DFT results

GdScO2 (space group R-3m), at 12 GPa
functional: HSE06
net spin moment: 1.75 μB/atom

CeMgSn (space group I4/mmm)
functional: r²SCAN
net spin moment: 0.38 μB/atom

CuRh (space group P4/mmm)
functional: PBEsol
net spin moment: 0.20 μB/atom

Cu4FeS4 (space group I-42m), at 4.5 GPa
functional: rVV10+SOC
net spin moment: 0.44 μB/atom

Mn2As2O7 (space group C2/m)
functional: HSE06
remark: not the ground state
net spin moment: 0.91 μB/atom

Al2CoCu (space group P4/mmm)
functional: v2-sregTM
net spin moment: 0.15 μB/atom

Al2Fe3Ga (space group P4/mmm), -3.6% biaxial strain in the (001) plane, other dimensions held
functional: HSE06
net spin moment: 0.87 μB/atom

FeSi-type manganese monosilicide, +2.25% biaxial strain in the (001) plane, other dimensions held
functional: LDA
net spin moment: 0.91 μB/atom
lab value: unstrained MnSi (cubic B20, P213): saturation moment per atom 0.2 μB (single crystal, SQUID magnetometry)